DFT results

rigid-ion Morse (force field) gives hexagonal delafossite CuScO2 (+1.6% equibiaxial strain in (0001)) an atomic volume of 13.1 Å³/atom. As measured, unstrained CuScO2 (P63/mmc) has a volume of 12.78 Å³/atom (200 K, diffraction).
PBEsol gives HfTiO4 (space group P21) an atomic volume of 10.5 Å³/atom.
PBEsol gives CuAuO (space group Cmme) an atomic volume of 14.8 Å³/atom.
PBEsol gives Fe2PI (space group R-3m) an atomic volume of 15.4 Å³/atom.